hybrid DFT (HSE06) predicts that LiGaH4 in #31 has a calculated least direct gap of 5.64 eV.

the Hubbard-I limit (on PBEsol, with multiplets scaled to measurement) predicts that EuLuO2(OH)2 in #11 has a valence of the lanthanide in the Hubbard-I limit of 3 and a charge-transfer energy from the filled bands to the 4f shell of 3.5 eV.

hybrid DFT (HSE06) predicts that RbTlSe2 in #140 has a calculated least direct gap of 1.98 eV.

HSEsol gives Cs2PbF6 in #225 a volume of 21.8 Å³/atom.

DFT (r2SCAN) gives TiNiZn in #107 a formation energy of -0.30 eV/atom.

r²SCAN+rVV10 gives ThGeOTe2 in #129 a density of 7.81 g/cm³, an energy above competing phases of 38 meV/atom, a cohesive energy of 5.40 eV/atom and a states at Fermi level of 0.07 per eV per atom.

hybrid DFT (HSE06) predicts that NaCaF3 in #194 has a volume of 16.6 Å³/atom.

DFT (r2SCAN) gives RbScTi2O6 in #63 a calculated band gap of 3.61 eV.